Crystal; Space group; Method; Remark; Result; experimental value
cubic HfTaCo; F-43m, No. 216; DFT-r2SCAN; -; average volume per atom 18.2 Å³/atom; -
La2MgCrO6; P21/c; DFT-PBE; -; total magnetic moment per atom 0.20 μB per atom; -
tetragonal EuRh2Si2; I4/mmm, No. 139; DFT-r2SCAN; -; total magnetic moment per atom 0.00 μB per atom; saturation moment per atom = 1.4 μB (tetragonal, single crystal, in a saturating field, SQUID magnetisation)
hexagonal LiNp3Sb5; P6_3/mcm, No. 193; r2SCAN+rVV10; the magnetic order is undecided; total magnetic moment per atom 0.39 μB per atom; -